Computed values

Crystal & Space group & System & Theory & Computed band-gap energy [eV] & expt. \\
\hline
WO2Br2 & Pmma, no. 51 & - & DFT (PBE) & 0.66 & - \\
NaLiIn2Te4 & I422 & - & DFT (PBEsol) & 0.45 & - \\
scheelite-type PbMoO4 & - & - & HSE06@PBE & 3.81 & - \\
KCaCO3F(11-20) slab & P-6m2, no. 187 & 7.7 Å thick layer & hybrid DFT (HSE06) & 5.37 & - \\
vacancy-ordered double perovskite Rb2PdCl6(111) slab & - & 17.1 Å thick layer & DFT (PBEsol) & 1.28 & - \\
Ti3GaAl2 & P2/m, no. 10 & - & DFT (PBE) & 0.00 & - \\
ilmenite-type ZnSnO3 & - & - & HSE06@PBE & 2.97 & optical gap 3.7 eV (at an unstated temperature, by optical absorption) \\
HfS3 & P21/m, no. 11 & two-dimensional (2D) nanosheet, thickness 1 layer & PBE0@PBE & 2.75 & bulk HfS3 (ZrSe3 type, P21/m): optical gap 2.8 eV (optical absorption) \\
InS & P-6m2, no. 187 & two-dimensional (2D) nanosheet, 2 ML & r2SCAN+D3(BJ) & 1.84 & bulk InS (orthorhombic, Pnnm): band gap 2.11 eV (single crystal, 10 K, optical absorption) \\
ThSi2-type BaGe2 & I41/amd & (110) surface, 8.3 Å film & BLYP & 0.00 & bulk BaGe2 (orthorhombic, Pnma): band gap 1.0 eV \\
orthorhombic tridymite (SiO2) & C2221 & (110) surface, 13.1 Å film & PBEsol+D3(BJ) & 2.05 & bulk SiO2 (phase not stated): band gap 8.6 eV \\
As2Se3 & C2/m, no. 12 & two-dimensional (2D) nanosheet, thickness 1 layer & HSE06@PBE & 1.30 & bulk As2Se3 (amorphous): optical gap 1.7 eV (optical absorption edge) \\